Calculated properties

| Crystal | Space group | Case | Functional | Remark | Result | experimental value |
|---|---|---|---|---|---|---|
| La₂AuGe | Fm-3m, #225 | on the lattice of La2ZnGe | LDA | - | DOS within ~0.2 eV of E_F 1.125 states/eV per atom; average Fermi velocity 2.698 10⁵ m/s | - |
| CdI2-type VI2 | P-3m1 | - | HSE06+BSE | - | E_b (lowest direct exciton) 2.617 eV; energy of the first bright exciton 2.991 eV | - |
| CN | Pnnm | -1% uniaxial strain along [010] | WC | - | calculated min. direct gap 4.744 eV | - |
| Na₄SiCN₄ | C2/m, #12 | - | r²SCAN | - | low-frequency dielectric constant 8 | - |
| RuNiAgAl2 | I4mm | - | GGA-PBEsol | - | ρ(300 K) 10 μΩ·cm | - |
| NaCaAsO4 | I-4 | - | r2SCAN0 | - | calculated E_gap 6.4 eV | - |
| rocksalt indium monoselenide | - | +0.75% biaxial strain in the (001) plane | PBEsol+SOC | doubtful: the k-mesh, or the interpolation on it, may be too coarse | strain-induced change in total energy 0.978 meV/atom; ⟨σ_∥⟩ (tension positive) 0.719 GPa | - |
| Mg3PI3 | Pm | - | vdW-DF2 | - | Debye temperature Θ_D from the average sound velocity 176.2 K | - |
| TiGe | Immm, #71 | - | r²SCAN | without LO-TO splitting | highest optical phonon frequency at Γ 320 1/cm | - |
| Sr2ScSbO6 | C2/m | - | optB88-vdW | - | electron effective mass 0.58 mₑ | - |
| YAgZnAl₂ | I4mm, #107 | - | r²SCAN | - | formation energy from the elements -0.4 eV/atom | - |
| beta-magnesium silicide | - | - | LAK | - | mean atomic volume 21 Å^3/atom | volume = 21.34 Å³/atom (diffraction) |
| CaAuAgSi₂ | F222, #22 | - | PET-MAD-S 1.6 (machine-learned potential) | - | mean atomic volume 19 Å^3/atom | - |
| CdZr₂Al | P4/mmm, #123 | - | GGA-PBEsol | - | second-order elastic constant C13 75.82 GPa; second-order elastic constant C33 150.8 GPa; second-order elastic constant C44 79.52 GPa; isotropic Poisson ratio (VRH) 0.296; polycrystalline longitudinal elastic wave velocity v_l 4.956 km s⁻¹; transverse wave speed c_T in a polycrystalline solid 2.668 km s⁻¹ | - |
| Ru₄NiAu | P4/mmm, #123 | - | GGA-PBEsol | - | calculated E_gap 0.0 eV | - |
| K₅AuI₄ | I4/mmm, #139 | - | LDA | - | bulk elastic modulus 17 GPa | - |